When VMo<sub>3</sub>N<sub>4</sub> (P-6m2, #187) (under +2.4% shear between [0001] and [1-100]) is calculated with HSE06 hybrid DFT, the density of states within about 0.2 eV of the Fermi level is 0.286 states/eV per atom.
When Zr<sub>3</sub>S<sub>3</sub>Se<sub>2</sub>Te (P3m1, #156) ((0001) plane strained biaxially by -2.4%) is calculated with r2SCAN+D3(BJ)+SOC, the density of states within about 0.2 eV of the Fermi level is 0.184 states/eV per atom, the energy relative to the unstrained cell is 11.60 meV/atom and the mean in-plane stress, positive in tension is -3.368 GPa.
We ran r2SCAN+D3(BJ) on Sc3Se2S2 (C2/m) and found that its density of states within about 0.2 eV of the Fermi level is 0.283 states/eV per atom.
When Mo<sub>2</sub>IrSi<sub>3</sub> (P4/mmm, #123) ((110) plane strained biaxially by +3%) is calculated with HSE03, the density of states within about 0.2 eV of the Fermi level is 0.555 states/eV per atom, the energy relative to the unstrained cell is 19.70 meV/atom and the mean in-plane stress, positive in tension is 7.499 GPa.
We ran r2SCAN-L on InGa<sub>3</sub>P<sub>2</sub>Sb<sub>2</sub> (Pm, #6) (uniaxial strain ∥ [100]: -3%) and found that its density of states within about 0.2 eV of the Fermi level is 0.035 states/eV per atom.
We ran HSE12 on LaYGaZn (F-43m) and found that its density of states within about 0.2 eV of the Fermi level is 0.473 states/eV per atom, its mean Fermi velocity is 4.871 10⁵ m/s, its shear modulus (Hill average) is 40.23 GPa, its Young's modulus (Hill average) is 98.47 GPa, its elastic constant C11 is 94.47 GPa and its elastic constant C12 is 41.95 GPa.
When TiCo<sub>2</sub>Pt (P4/mmm, #123) ((001) plane strained biaxially by -0.75%) is calculated with DFT (PBEsol) (remark: doubtful: the cells may be in different spin or electronic states, so their differences needn't come from the stated change), the density of states within about 0.2 eV of the Fermi level is 0.850 states/eV per atom, the mean Fermi velocity is 3.000 10⁵ m/s, the largest spin moment on one atom is 0.000 μB, the energy relative to the unstrained cell is -4.672 meV/atom and the mean in-plane stress, positive in tension is -2.469 GPa.
We ran DFT (PBEsol) on IrCuAl<sub>2</sub> (P-6m2, #187) and found that its density of states within about 0.2 eV of the Fermi level is 0.539 states/eV per atom, its mean Fermi velocity is 4.971 10⁵ m/s, its shear modulus (Hill average) is 74.68 GPa, its Young's modulus (Hill average) is 194.3 GPa, its elastic constant C11 is 255.2 GPa and its elastic constant C12 is 94.97 GPa.
We ran HSE06 hybrid DFT on WPt2Cu (P4/mmm) (-0.75% biaxial strain in the (100) plane) and found that its density of states within about 0.2 eV of the Fermi level is 0.286 states/eV per atom, its mean Fermi velocity is 7.697 10⁵ m/s, its energy relative to the unstrained cell is 2.482 meV/atom and its mean in-plane stress, positive in tension is -3.684 GPa.
We ran r2SCAN meta-GGA on TiCrC2 (R3m) and found that its density of states within about 0.2 eV of the Fermi level is 0.069 states/eV per atom.
We ran r2SCAN meta-GGA on HfPt<sub>2</sub>Ga (P6<sub>3</sub>/mmc, #194) (+1.5% (11-20) biaxial strain, out-of-plane dimension fixed) and found that its density of states within about 0.2 eV of the Fermi level is 0.386 states/eV per atom, its energy relative to the unstrained cell is 10.24 meV/atom and its mean in-plane stress, positive in tension is 6.144 GPa.
We ran DFT-LDA on InBNP (Pmc2<sub>1</sub>, #26) and found that its density of states within about 0.2 eV of the Fermi level is 0.093 states/eV per atom.
When Y<sub>3</sub>Au<sub>2</sub>In (P4/mmm, #123) ((100) plane strained biaxially by -1%) is calculated with WC, the density of states within about 0.2 eV of the Fermi level is 0.666 states/eV per atom, the energy relative to the unstrained cell is 1.255 meV/atom and the mean in-plane stress, positive in tension is -0.927 GPa.
We ran DFT-LDA on Fr<sub>2</sub>RhF<sub>5</sub> (P4/mmm, #123) (-3% (001) biaxial strain, out-of-plane dimension fixed) and found that its density of states within about 0.2 eV of the Fermi level is 0.806 states/eV per atom, its spin polarisation near the Fermi level is -34.62 % and its largest spin moment on one atom is 0.226 μB.
We ran HISS on HfTiMo2Si4 (Pm) and found that its density of states within about 0.2 eV of the Fermi level is 0.179 states/eV per atom.
When NbAu<sub>2</sub> (P6/mmm, #191) (pressurized to 12 GPa) is calculated with optB86b-vdW, the density of states within about 0.2 eV of the Fermi level is 0.303 states/eV per atom and the mean Fermi velocity is 6.441 10⁵ m/s.
We ran HSEsol on Ga<sub>3</sub>NPSb (P3m1, #156) (pressurized to 4 GPa) and found that its density of states within about 0.2 eV of the Fermi level is 0.077 states/eV per atom.
When YZn2Si2 (C2/m) is calculated with HSE06 hybrid DFT, the density of states within about 0.2 eV of the Fermi level is 0.289 states/eV per atom.
When ZnHfBi (P4/nmm) is calculated with DFT (PBEsol), the density of states within about 0.2 eV of the Fermi level is 0.439 states/eV per atom, the shear modulus (Hill average) is 38.64 GPa, the Young's modulus (Hill average) is 99.38 GPa, the elastic constant C11 is 111.3 GPa, the elastic constant C12 is 57.88 GPa and the elastic constant C13 is 56.04 GPa.
When Ir<sub>3</sub>ZnGa<sub>2</sub> (P4/mmm, #123) is calculated with HSE06 hybrid DFT, the density of states within about 0.2 eV of the Fermi level is 0.143 states/eV per atom.
We ran SCAN on MnIrCoGe (F-43m, #216) (pressurized to 6 GPa) and found that its density of states within about 0.2 eV of the Fermi level is 0.243 states/eV per atom, its mean Fermi velocity is 6.020 10⁵ m/s, its spin polarisation near the Fermi level is 93.68 % and its largest spin moment on one atom is 3.445 μB.
When MgYCo<sub>4</sub> (F-43m, #216) is calculated with HSEsol, the density of states within about 0.2 eV of the Fermi level is 0.319 states/eV per atom, the spin polarisation near the Fermi level is 22.08 % and the largest spin moment on one atom is 1.840 μB. Experimentally, MgYCo4 (F-43m) has an ordered moment of 1 μB (for Co, spontaneous magnetization per Co atom).
When HgGa<sub>4</sub>P<sub>4</sub>Te (R3m, #160) is calculated with DFT (PBEsol), the density of states within about 0.2 eV of the Fermi level is 0.081 states/eV per atom.
We ran mBEEF on ordered Hf<sub>0.5</sub>Zr<sub>1.5</sub>Pt (P4mm, #99) and found that its density of states within about 0.2 eV of the Fermi level is 0.497 states/eV per atom.
When PdIn4Sb (C2/m) is calculated with HISS+SOC, the density of states within about 0.2 eV of the Fermi level is 0.350 states/eV per atom.
When B19 TiAu (-3% (100) biaxial strain, out-of-plane dimension fixed) is calculated with TPSS, the density of states within about 0.2 eV of the Fermi level is 0.875 states/eV per atom, the mean Fermi velocity is 3.205 10⁵ m/s, the spin polarisation near the Fermi level is 13.45 % and the largest spin moment on one atom is 0.667 μB. In experiments on unstrained TiAu (orthorhombic Pmma), the ordered moment is 0.15 μB (for Ti, neutron diffraction).
We ran r2SCAN meta-GGA on Lu<sub>3</sub>Sb<sub>2</sub>S (P-3m1, #164) and found that its density of states within about 0.2 eV of the Fermi level is 0.244 states/eV per atom, its Drude plasma energy (mean over directions) is 3.534 eV, its Drude plasma energy (in the basal plane) is 3.949 eV, its Drude plasma energy (along c) is 2.507 eV, its resistivity times mean free path, ρλ (mean over directions) is 27.75 10⁻¹⁶ Ω m² and its resistivity times mean free path, ρλ (in the basal plane) is 22.32 10⁻¹⁶ Ω m².
We ran r2SCAN+rVV10 on IrRh (P-6m2) and found that its density of states within about 0.2 eV of the Fermi level is 1.384 states/eV per atom and its mean Fermi velocity is 4.375 10⁵ m/s.
We ran DFT-LDA on PtCu<sub>3</sub> (R-3m, #166) and found that its density of states within about 0.2 eV of the Fermi level is 0.339 states/eV per atom and its mean Fermi velocity is 8.578 10⁵ m/s.
We ran PBEsol+SOC on Ti<sub>3</sub>RhAl<sub>3</sub>Sn<sub>2</sub> (P-62m, #189) and found that its density of states within about 0.2 eV of the Fermi level is 1.090 states/eV per atom.
When A15 V<sub>3</sub>Ge (under +3.6% shear between [001] and [110]) is calculated with HSEsol, the density of states within about 0.2 eV of the Fermi level is 0.868 states/eV per atom, the energy relative to the unstrained cell is 0.658 meV/atom and the shear stress is 1.812 GPa.
We ran HSEsol on CaLaPdZn<sub>2</sub> (Imm2, #44) and found that its density of states within about 0.2 eV of the Fermi level is 0.587 states/eV per atom, its shear modulus (Hill average) is 21.59 GPa, its Young's modulus (Hill average) is 57.73 GPa, its Poisson's ratio (Hill average) is 0.337, its longitudinal speed of sound in a polycrystal is 3.755 km/s and its transverse speed of sound in a polycrystal is 1.862 km/s.